First-principles data

Crystal  Case  Theory  Calculated LDA band gap [eV]  expt.
cubic Laves phase LaPt$_{2}$  compare: mixture  DFT (LDA)  0.00  band gap = 0 eV (a metal, no gap)